DFT results

Y2Ir2Ga (Immm) was studied in r²SCAN, where its worst-axis ρ0λ equals 33.5 ×10⁻¹⁶ Ω m².
Within r²SCAN, Hf₂Zn₃Al (Fmmm) is found to have a worst-axis ρ0λ of 19.2 ×10⁻¹⁶ Ω m².
Within HSE, CaAl2S4 (Pnma) is found to have a calculated smallest valence-to-conduction band separation at the same k-point of 3.89 eV and a calculated band-gap energy (incl. SOC) of 3.89 eV. Experiment gives CaAl2S4 (Fddd) a band gap of 4.63 eV (single crystal, 300 K, optical energy gap) and a band gap of 4.83 eV (single crystal, 13 K, optical absorption).
Within r2SCAN+U+rVV10, Mn(N2H5)2(SO4)2 (P-1) is found to have a second-order elastic constant C24 of -4.7 GPa, a second-order elastic constant C25 of 3.0 GPa, a second-order elastic constant C26 of 6.0 GPa, a second-order elastic constant C34 of -5.6 GPa, a second-order elastic constant C35 of -0.1 GPa and a second-order elastic constant C36 of -4.3 GPa.
C₁₂H₁₈N₄Se₂ (C2/c) was studied in HSE, where its calculated smallest valence-to-conduction band separation at the same k-point equals 4.19 eV and its calculated band-gap energy (incl. SOC) equals 3.91 eV.
Within r2SCAN shifted to the HSE06 gap, Zn₂TiF₈ (C2/m) is found to have a refractive index in the long-wavelength limit of 1.59, an electronic contribution to the dielectric constant of 2.52, a real part of the complex refractive index at 589 nm of 1.61, a birefringence in the long-wavelength limit of 0.036, a 589 nm birefringence of 0.039 and an Abbe number Vd of 50.
Ba₅GeBr₅ (C2/m) was studied in r2SCAN+rVV10, where its unscreened Drude plasma energy equals 2.04 eV, its minimum unscreened ħω_p over polarizations equals 1.88 eV, its energy of the lowest plasmon mode equals 0.88 eV, its width of the transparent window on the high-energy side of the plasmon equals 0.06 eV, its αs (opaque sample) equals 80 % and its luminous transmittance T_lum for a 10 nm thin film equals 74 %.
La₂Pd₄GaAl (P3̄m1) was studied in r²SCAN (remark: metallic, and in good metals electrons carry most of the heat), where its K/G equals 2.87, its longitudinal acoustic velocity equals 4.08 km s⁻¹, its shear wave velocity equals 1.99 km s⁻¹, its average sound velocity equals 2.24 km s⁻¹, its Debye characteristic temperature equals 243 K and its minimum lattice thermal conductivity equals 0.60 W m-1 K-1.